How well do first-principles methods describe double perovskite Ba2NiMoO6 (Fm-3m)?

### Néel temperature
| source | value | notes |
|---|---|---|
| r2SCAN+U | 37 K | calculated |
| measured | 64.3 K | for Ni, of the Ni moments, by neutron diffraction, on a powder |

### Volume
| source | value | notes |
|---|---|---|
| SevenNet-0 (machine-learned potential) | 13.66 Å³/atom | calculated |
| DFT (PBE) | 13.28 Å³/atom | calculated |
| r2SCAN+U+rVV10 | 12.98 Å³/atom | calculated |
| r2SCAN+U | 13.13 Å³/atom | calculated |
| PET-OMat-S (machine-learned potential) | 13.57 Å³/atom | calculated |
| r2SCAN+rVV10 | 12.89 Å³/atom | calculated |
| HSE06 hybrid DFT | 13 Å³/atom | calculated |
| MACE-MPA-0 (machine-learned potential) | 13.73 Å³/atom | calculated |
| PBE+U | 13.45 Å³/atom | calculated |
| DFT (PBEsol) | 12.73 Å³/atom | calculated |
| AM05 | 12.87 Å³/atom | calculated |
| r2SCAN meta-GGA | 13.04 Å³/atom | calculated |
| LAK | 13.5 Å³/atom | calculated |
| measured | 13.03 Å³/atom | diffraction |

### Lattice constant a
| source | value | notes |
|---|---|---|
| DFT (PBEsol) | 7.985 Å | calculated |
| HSE06 hybrid DFT | 8.044 Å | calculated |
| PBE+U | 8.133 Å | calculated |
| DFT (PBE) | 8.105 Å | calculated |
| measured | 8.049 Å | diffraction |
| measured | 8.041 Å | 295 K, neutron powder diffraction |